crystal; symmetry; case; measured; method; remark; result
ordered Sn₀.₇₅Si₀.₂₅; I4̄2d; -; -; MACE-MPA-0 (machine-learned potential); -; cell volume per atom 25.1 Å^3/atom
ordered Cd₀.₂₅Hg₀.₅Zn₀.₂₅Te; I4̄; biaxial ε∥ = +0.8%, (001) plane; -; HSE06; -; "a-axis lattice constant 6.504 angstrom; unit-cell parameter c 12.79 angstrom; ρ_calc 6.684 g cm⁻³; nearest-neighbor distance averaged over all atoms 2.741 angstrom; minimum first-shell coordination distance d_min of Cd 2.839 angstrom; longest center-to-vertex distance in the Cd coordination polyhedron 2.839 angstrom"
Na₄Co₇O₁₆; P2₁; -; -; HSE06; -; cell volume per atom 10.8 Å^3/atom
Nb5Pd2; I4/mmm; -; -; r2SCAN; -; bulk modulus K 186 GPa
InScBi; P4/nmm; -; -; HSE06; doubtful: it includes the strain energy of another functional's geometry; enthalpy of formation -0.38 eV per atom
MnFe₂Ni₅; Cmmm; -; -; PET-OMat-S (machine-learned potential); -; "Voigt–Reuss–Hill shear modulus 81.26 GPa; modulus of elasticity (Hill average) 208.5 GPa; νH 0.283; polycrystalline longitudinal sound velocity 5.629 km s⁻¹; transverse acoustic velocity vT in polycrystalline form 3.096 km s⁻¹; Debye temperature from elastic constants 458.3 K"
MnNiGe; P6₃/mmc; 90-degree spiral spin configuration; -; PBEsol; -; magnetic moment 0.00 μB per atom
elpasolite cesium silver bismuth chloride; -; -; band gap 2.77 eV (cubic double perovskite, powder, optical absorption); vdW-DF-C09; -; calculated E_gap 1.66 eV